[PET-MAD-S 1.6 (machine-learned potential)] Sn₂AsI (112̄0) surface (space group R3̄m), 8.5-Å-thick slab: surface energy = 0.29 J/m2
[LDA] Al₂NP (112̄0) surface (space group P3m1), 6.9-Å-thick slab (remark: doubtful: it includes the strain energy of another functional's geometry): surface energy = 0.67 J/m2
[r²SCAN+rVV10] NbWSi4 (space group Cmmm), (010) surface, 4.0 Å film: calculated band gap = 0.00 eV
[PBE] Pb3Si2C3, neutral Pb vacancy (next to 3 C) in a sheet, 32-atom cell: height between the outermost atoms = 12.04 Å, mean outward shift of the defect site's first shell of neighbours = -0.048 Å, largest shift of a host atom = 0.384 Å
[MACE-MPA-0 (machine-learned potential)] zinc-blende aluminum nitride (1 1 0) surface, 14.0-Å-thick slab: surface energy = 2.18 J/m2
[PBEsol] NiAs-type CuSn (101̄0) surface (space group P6₃/mmc), 10.7-Å-thick slab: mean distance to the nearest neighbour = 2.565 Å, distance between the film's outermost nuclei = 9.071 Å, shortest distance between two atoms = 2.493 Å
[PBEsol] TaTiSi₄ (space group Amm2): density of states within about 0.2 eV of the Fermi level = 0.433 states/eV per atom
[WC] Ge4S2SeTe, sheet: calculated widest gap near the Fermi level = 0.906 eV, calculated gap between filled and empty levels = 0.906 eV
[PBEsol] Al (aluminum), (001) thin film, thickness of about 10 Å, with substitution of the outermost Al by Ni (remark: doubtful): density of states within about 0.2 eV of the Fermi level = 0.497 states/eV per atom
[PBEsol] PbZrBa₂O₆ (space group P4/mmm): lattice constant a = 4.242 Å, lattice constant c = 8.441 Å, density = 7.315 g/cm³, mean distance to the nearest neighbour = 2.275 Å, mean distance from Pb to its 6 nearest neighbours = 2.134 Å
[PBEsol] vacancy-ordered double perovskite rubidium hexachloroplatinate, Se substituting for Cl, 4.17% Se doping: lattice constant a = 9.889 Å, mean distance from the doped site to its nearest neighbour = 2.415 Å, change in volume per atom = 0.143 %
[PBE] Al2O3 (space group Pbcn): volume = 8.6 Å³/atom [experimental value: Al2O3 (R-3c): volume 8.47 Å³/atom (diffraction)]
[PBE] Ge₂Si₃ (space group C2/m), Bi substituting for Ge (next to 4 Ge), site fraction 1/12: substitution energy = 1.46 eV
[LDA] In₄Se₃S (space group P3m1), neutral Se vacancy (site 3 of 3), relative to the pure elements, supercell of 32 atoms (remark: doubtful: it includes the strain energy of another functional's geometry): formation energy = 2.41 eV
[PBEsol] AlGaN₂ (0 1 0) surface (space group Pmc2₁), 10.9-Å-thick slab: electron affinity = 3.60 eV
[PBEsol] Hf2Ta3NbN6 (space group P-6m2), neutral Ta-on-Hf antisite, 48-atom cell: mean outward shift of the defect site's first shell of neighbours = -0.029 Å, largest shift of a host atom = 0.030 Å
[PBE] soda niter (sodium nitrate), F substituting for O, 8.33% F doping: net spin moment of the cell = 1 μB, largest spin moment on one atom = 0.189 μB
[PBE0@PBE] LaSO (1 1 0) surface (space group Cmce), 10.9-Å-thick slab: ionization potential = 4.60 eV
[PBE+D3(BJ)] HfTe2 (space group P-3m1), sheet, 5 layers: mean distance to the nearest neighbour = 2.872 Å, height between the outermost atoms = 30.00 Å, mean spacing of the layers = 6.599 Å
[LDA] ZnMgO₂ (space group R3̄m), neutral Mg antisite on the Zn site, relative to the pure elements, supercell of 52 atoms (remark: doubtful: it includes the strain energy of another functional's geometry): formation energy = -2.70 eV
[SevenNet-0 (machine-learned potential)] TaSi2 (space group I4/mmm): formation energy = -0.33 eV/atom [experimental value: TaSi2 (P6222): formation enthalpy -28.466 kcal/mol (298 K)]
[r2SCAN] AlCrNbC (112̄0) surface (space group P6̄m2), 7.4-Å-thick slab (remark: doubtful): work function = 3.79 eV
[HSEsol] NaLiTaNbO6 (space group C2): calculated band gap = 5.35 eV
[rSCAN] AlGa₂As₃ (space group Cm), neutral As vacancy (next to 1 Al and 3 Ga), relative to the pure elements, supercell of 30 atoms (remark: doubtful: it includes the strain energy of another functional's geometry): formation energy = 3.98 eV
[r2SCAN] NbAu₃Se₄ (space group P4̄3m): volume = 27.8 Å³/atom
[PBEsol] L12 ZnPt₃ (space group Pm3̄m): density of states within about 0.2 eV of the Fermi level = 0.889 states/eV per atom, mean Fermi velocity = 4.105 10⁵ m/s
[PBEsol] CrF₃ (chromium(III) fluoride) (space group R3̄c), Ti substituting for Cr, site fraction 1/8: net spin moment of the cell = 22 μB, largest spin moment on one atom = 2.466 μB
[LDA] Ni₃Co₂Si₁₀ (space group C2/m), neutral interstitial Si, cell size N_atoms = 45: density of states within about 0.4 eV of the Fermi level = 0.244 states/eV per atom
[LDA] NbAlN₂ (space group R3̄m), neutral N vacancy, cell size N_atoms = 28: density of states within about 0.4 eV of the Fermi level = 0.253 states/eV per atom
[r2SCAN] SrB₆ (strontium hexaboride) (space group Pm3̄m), (1 1 0) surface, 8.9-Å-thick slab: surface energy = 3.03 J/m2
[HSE06] InGaAsSb (112̄0) surface (space group P3m1), 8.6-Å-thick slab: ionization potential = 5.26 eV
[PBE] InSc₃O₆ (space group Pc): volume = 11.9 Å³/atom